AgAlSeS [No. 24]; MACE-MPA-0 (machine-learned potential); bulk modulus B0: 53 GPa
HfSn3Se8 (hafnium tin selenide), ultrathin sheet; HSEsol; electron affinity: 5.69 eV
intermetallic In6Sn [No. 12]; DFT-PBEsol; V/N: 25.8 Å3/atom
InGa5PSb5 [Pmm2]; MS2 (remark: doubtful: it includes the strain energy of another functional's geometry); E_f: -0.12 eV/atom
InGaSeTe [No. 160]; PET-MAD-S 1.6+D3(BJ) (machine-learned potential); E_f: -0.49 eV/atom
ThTe2I2 [No. 12], ultrathin sheet, number of layers: 2; DFT-HSE06; computed VBM–CBM gap: 1.84 eV
intermetallic Ru3Co [No. 44], (100) face, d_slab = 5.3 Å; PET-OMat-S (machine-learned potential); surface energy per unit area: 2.95 J/m²
ordered Sc0.25Al0.75N [No. 156], (11-20) face, d_slab = 6.4 Å; DFT-HSE06; computed smallest valence-to-conduction band gap at the same k-point: 3.700 eV
GeSc2Se2Te2 [No. 160], Br substituting for Se (3-fold site), 1 of 8 replaced; rVV10; ΔE_sub: -0.32 eV
trigonal Te [P3121], P substituting for Te, 11.1% P; DFT (LDA); computed energy gap between occupied and unoccupied states: 0.000 eV
WS2 (tungsten sulfide) [No. 194], ultrathin sheet, number of layers: 3; DFT-r2SCAN; electron affinity: 4.03 eV [measured: WS2 (R3m): electron affinity = 3.62 eV (film, 1 layer, inverse photoemission with UPS)]
AlScGaN3 (aluminum scandium gallium nitride) [No. 107], (110) face, d_slab = 8.6 Å; DFT-PBEsol; ionization potential: 4.18 eV
NaAsF6 [No. 225], (001) face, d_slab = 8.1 Å; DFT (LDA) (remark: doubtful: it includes the strain energy of another functional's geometry); surface energy per unit area: 0.14 J/m²
CdCl2-type CoCl2, ultrathin sheet, number of layers: 4; DFT-HSE06; computed VBM–CBM gap: 4.16 eV [measured: CoCl2 (R-3m): band gap = 3.9 eV (film, 1 layer, scanning tunnelling spectroscopy at low temperature)]
HfSnS4 [Imma], (110) surface, 10.2 Å film; DFT-PBE; electron affinity: 5.03 eV
ZrTi3N4 [Cmmm]; revPBE; E_f: -1.75 eV/atom
Mg2Ti3O8 (magnesium titanium oxide) [No. 12], (100) face, d_slab = 14.6 Å; DFT-PBE; ionization potential: 5.80 eV
intermetallic TiCuAl4 [No. 129]; PET-OMAD-S (machine-learned potential); V/N: 17.7 Å3/atom
intermetallic Fe2Ni [No. 164], (10-11) face, d_slab = 9.9 Å; DFT-PBEsol; WF: 4.98 eV
B2NP [No. 160], neutral missing P atom, 52-atom supercell; mBJ (remark: doubtful); net magnetic moment of the simulation cell (spin only): 1 Bohr magnetons
Sc2Te3, sheet; DFT-PBE; ionization potential: 5.38 eV
intermetallic CuZnSn [No. 69], (110) face, d_slab = 9.1 Å; DFT-PBE; mean nearest-neighbor separation: 2.586 Å; film thickness measured between the outermost atomic centers: 8.350 Å; shortest interatomic distance d_min: 2.451 Å
LuYAl2O6 (lutetium yttrium aluminum oxide) [No. 44], neutral missing Lu atom, 40-atom supercell; AM05; net magnetic moment of the simulation cell (spin only): 2.998 Bohr magnetons; maximum local spin moment: 0.452 Bohr magnetons
intermetallic ZrAl3 [No. 12], Hf substituting for Zr, 1 of 8 replaced; DFT-r2SCAN; density of electronic states g(E) within roughly 0.4 eV on either side of the Fermi level: 0.244 states/eV per atom